Calculations on Mn2Ir2Co2GaSi [P-4m2] (+0.75% biaxial strain in the (001) plane) with DFT (PBEsol) yield a volume per atom of 12.4 A^3/atom.

Calculations on Cl$_6$CsMnSc [P312] with DFT (PBEsol) yield a volume per atom of 31.1 A^3/atom.

With DFT (PBEsol), we obtain for NbS$_3$Sr [Pm$\bar{3}$m] a volume per atom of 22.0 A^3/atom.

With r²SCAN+rVV10, we obtain for Al$_2$CoCu$_2$Nb [Pmma] a volume per atom of 13.0 A^3/atom.

With rev-vdW-DF2, we obtain for Ga$_2$Mg$_2$S$_2$Se$_3$ [P$\bar{3}$m1] a volume per atom of 22.3 A^3/atom.

Calculations on Al$_3$As$_8$Ga$_3$In$_2$ [P3m1] with PET-OMat-S (machine-learned potential) yield a volume per atom of 25.1 A^3/atom.

With r2SCAN meta-GGA, we obtain for NbV2Ge6 [C222] a volume per atom of 15.0 A^3/atom.

Calculations on CdMgS$_4$Zn$_2$ [I$\bar{4}$2m] (+0.75% biaxial strain in the (001) plane) with r2SCAN meta-GGA yield a volume per atom of 21.8 A^3/atom.

With EAM (force field), we obtain for Ag$_4$MgPd$_4$ [I4/mmm] (-1.5% biaxial strain in the (110) plane) a volume per atom of 16.3 A^3/atom.

Calculations on Co$_4$Ta$_5$W [P4/mmm] with GAM yield a volume per atom of 14.8 A^3/atom.

With r²SCAN+D3(BJ), we obtain for C$_8$H$_6$N$_2$O$_2$S$_4$ [P$\bar{1}$] (at 3 GPa) a volume per atom of 10.6 A^3/atom. As measured, C8H6N2O2S4 (P-1) at ambient pressure has a volume of 12.81 Å³/atom (298 K, diffraction).

With r²SCAN+D3(BJ), we obtain for C$_{16}$H$_8$N$_2$ [P$\bar{1}$] (at 2 GPa) a volume per atom of 9.0 A^3/atom. As measured, C16H8N2 (P-1) at ambient pressure has a volume of 10.40 Å³/atom (293 K, diffraction).